DFT results

PBEsol run on Pt in Fm-3m, (111) surface, unreconstructed (remark: not checked against measurements) finished: work function = 5.83 eV; vs expt.: work function 5.7 eV (fcc, (111) face)
HSE06 ΔSCF on r2SCAN+rVV10 geometries run on bare α-Al2O3 (0001) substrate, surface O atom (bonded to 5 Al; 2.2 Å below the adsorbate-free surface's top heavy atom; one of 2 alike) beside intact adsorbed AlEt3, coverage 0.73 per nm² (remark: its lab check passed, but had no case like this; at best metastable, as a reacted form is lower) finished: O 1s XPS binding energy referred to the vacuum level of the surface before adsorption and calibrated to a single measured peak = 535.64 eV, E_B(O 1s) − E_B(substrate O 1s) = 0.40 eV
PBEsol on HSE06 geometries run on Si2N2O in Cmc21, N on O's site next to a vacancy of O, charge +2, spin 1/2, about Cs symmetry, nucleus: N with 2 Si at 1.68 Å, part of the defect and with the most spin finished: a_iso(¹⁴N) = 18.4 MHz, axial part b of the ¹⁴N hyperfine interaction (A∥ = a_iso + 2b) = 30.5 MHz, quadrupolar coupling constant C_Q for nitrogen-14 = 4.23 MHz, integrated spin magnetization in the atom's Voronoi volume = 0.669 electrons
LDA run on rutile TiO2 with 2 Sc_Ti and 1 V_O per 8-f.u. cell, lowest arrangement found, (101) film clamped to the lattice of RuO2, space group P1, the ideal rutile cell's axes, single domain at 0 K and fixed strain (remark: the same calculation in r2SCAN+rVV10 missed its lab check; undoped rutile TiO2 comes out much too soft) finished: average total (electronic + ionic) dielectric constant = 37.1, out-of-plane static dielectric constant = 42.3, ε_a(0) = 37.3, ε_b(0) = 34.7, c-axis static dielectric constant = 39.3